compound  symmetry  system  method  remark  result  lab value
Mn1 N2 Si1  P6_3/mmc, No. 194  -  PBEsol  not the ground state  isotropic aggregate VS 5.080 km s⁻¹; Debye temperature derived from elastic moduli 786.9 K  -
Bi3 Sb1 Se1 Te5  R3m, No. 160  external pressure of 2 GPa  HSE06+D3  -  calculated bandgap energy 0.6 eV  -
Ag1 F2 H1  R-3m, No. 166  -1% (0001) biaxial strain  PBEsol  -  static k value 7  -
Mn1 Ni5  C2/m, No. 12  -  MACE-MPA-0 (machine-learned potential)  -  lowest q = 0 optical phonon frequency ν_opt (minus sign if imaginary) 121.0 cm^-1  -
Pb3ZnSe2Te2  R-3m  -  PBEsol  -  volume 28 Å³ per atom  -
Cr1 Pd6 Rh1  P4/mmm, No. 123  -3% (110) biaxial strain  r2SCAN  doubtful  magnetic moment 0.0 μB per atom  -
Co3 W1  P-6m2, No. 187  -  PBEsol  doubtful  magnetocrystalline anisotropy energy E_MCA (positive favors an easy axis) 0.405 meV per atom; magnetocrystalline anisotropy energy per unit volume (positive values favor an easy axis) 5.437 MJ/m³  -
C22F14  P21/c  -3% biaxial strain in the (010) plane, other dimensions held  HSE06+D3  -  calculated min. direct gap 1.071 eV; energy difference ΔE with respect to the unstrained lattice 4.026 meV per atom; ⟨σ∥⟩ (tension positive) -1.589 GPa  C22F14 (P21/c): optical gap 1.78 eV (film, spectroscopic ellipsometry)
Ir1 Ni3 Pt4 Si4  Pm, No. 6  -  PBEsol  -  volume 13 Å³ per atom  -
Bi4 Ga7 P2 Sb1  R3m, No. 160  -  r2SCAN  -  formation energy per atom -0.1 eV atom⁻¹  -
B4 Ir5 Lu2  Fmmm, No. 69  -  HSE06  -  volume 13 Å³ per atom  -
Cr3 N4 Nb4 W1  Amm2, No. 38  ε = +1% along [100], all other strain components zero  HSE12  -  calculated bandgap energy 0.0 eV  -